Computed values

Compound; Space group; Case; Method; Remark; Result; expt.
Ga₆Te₂Se₃S; #8; isolated sheet, 1L; revTPSS; doubtful; E_vac − E_VBM 5.56 eV; -
Ru₂Mo₄NbTi (101̄0); #166; 3.8 Å thick layer; r2SCAN; -; density of states within about 0.2 eV of the Fermi energy 0.870 states/eV per atom; -
Ir₂Ca₂O₇; #141; S at the O position (S_O) (next to 2 Ir), 1 out of 28; SCAN+rVV10; doubtful: it includes the strain energy of another functional's geometry; substitutional energy 2.68 eV; -
Nb₅Ta₂; -; (0001) slab, ~13 Å thick ({111} of the parent cubic lattice); HSE06; -; calculated band gap 0.00 eV; -
Sn₂AuSb; #166; -; HSE06; -; "density of states within about 0.2 eV of the Fermi energy 0.350 states/eV per atom; average vF 11.59 10⁵ m/s"; -
FeSeS; #14; -; r2SCAN; -; calculated band gap 1.03 eV; -
TaCuGe; Pnma; neutral Ta vacancy, 24-atom cell; HISS; -; density of states within about 0.4 eV of the Fermi energy 0.236 states/eV per atom; -
SrNbNO2; I4cm; -; PBEsol+DMFT; -; "max. long-lived d moment (PM state) 0.043 Bohr magnetons; maximum equal-time d-shell moment 1.455 Bohr magnetons"; -
HfGeO4; I41/amd; -; MACE-MPA-0+D3(BJ) (machine-learned potential); -; K0 210 GPa; HfGeO4 (I41/a): bulk modulus = 242 GPa (high-pressure angle-dispersive powder X-ray diffraction)
spinel CdIn2O4; Fd-3m; -; MACE-MPA-0 (machine-learned potential); -; formation energy per atom -1.61 eV/atom; -
Ti₅Si (101̄0); #155; 5.7 Å thick layer; LDA; -; density of states within about 0.2 eV of the Fermi energy 1.473 states/eV per atom; -
RhCaN; #123; F at the N position (F_N), 1 out of 8; HSE06; -; substitutional energy -1.72 eV; -